Simulation summary

Compound & Symmetry & Case & Theory & Remark & Result & experiment \\
\hline
Rb2K2BeAs2 & R-3m & - & PET-OMAD-S (machine-learned potential) & - & shear modulus (Hill average) 5.49 GPa; Young's modulus (Hill average) 14.72 GPa; elastic constant C11 26.17 GPa; elastic constant C12 10.32 GPa; elastic constant C13 7.58 GPa; elastic constant C33 36.58 GPa & - \\
NSe & C2/c & at 0.5 GPa & r2SCAN+D3(BJ) & - & lattice constant a 9.580 Å; lattice constant b 9.636 Å; lattice constant c 6.331 Å; density 4.363 g/cm³; mean distance to the nearest neighbour 1.786 Å; shortest distance from N to its first shell of neighbours 1.784 Å & NSe (monoclinic, C2/c) at ambient pressure: density = 4.2 g/cm³; NSe (C2/c): a = 9.65, b = 9.73, c = 6.47 Å (on the paper's own axes) \\
ordered AlAs$_{0.2}$Sb$_{0.8}$ & R3m & at 1 GPa & HSE06 & - & computed band gap 1.1 eV & - \\
Y$_2$AsN & P4/mmm & at 10 GPa & PBEsol & without LO-TO splitting & highest zone-center phonon frequency 331 cm⁻¹ & - \\
ScHfTi2O4 & P2/m & on the lattice of ScHfTi2N4 & PBEsol & - & density of states within about 0.2 eV of the Fermi level 0.490 states/eV per atom & - \\
NaAgCdGeSe$_4$ & I-4 & -0.5% uniaxial strain along [100] & DD-RSH-CAM & - & computed band gap 2.3 eV & - \\
ZrPt$_2$Ni & P4/mmm & - & LDA & - & volume 15 Å³ per atom & - \\
ordered Mg$_{0.5}$Zn$_{0.5}$O & I4$_1$/amd & -0.75% biaxial strain in the (001) plane & rigid-ion Morse (force field) & - & volume 9 Å³ per atom & - \\